Q: What does MACE-MPA-0 (machine-learned potential) give for La2Rh4PtBi3 [P-4m2]?
A: The bulk modulus B_0 is 92 GPa.

Task: estimate the r²SCAN result for Ru2BC3 [Fmm2].
Answer: bulk modulus B_0 239 GPa

Task: estimate the HSE result for Cu7In [Fm-3m].
Answer: bulk modulus B_0 115 GPa

Q: What does r²SCAN give for baddeleyite-type titanium dioxide?
A: The bulk modulus B_0 is 188 GPa.
In the lab, it shows a bulk modulus of 290 GPa (powder, high-pressure X-ray diffraction).

Q: What does HSE give for SrLi2Y3S6 [C2/m, monoclinic]?
A: The bulk modulus B_0 is 58 GPa.

Q: What does EAM (force field) give for Fe2Ni5Pd5 [Pmm2, orthorhombic] (Pmm2 configuration, 67% heteroatomic pairs)?
A: The bulk modulus B_0 is 157 GPa.

Task: estimate the GGA-PBEsol result for SrCu2GeTe4 [I-42m, tetragonal].
Answer: bulk modulus B_0 41 GPa

Q: What does HSE give for V2CrFe [Fm-3m, cubic]?
A: The bulk modulus B_0 is 261 GPa.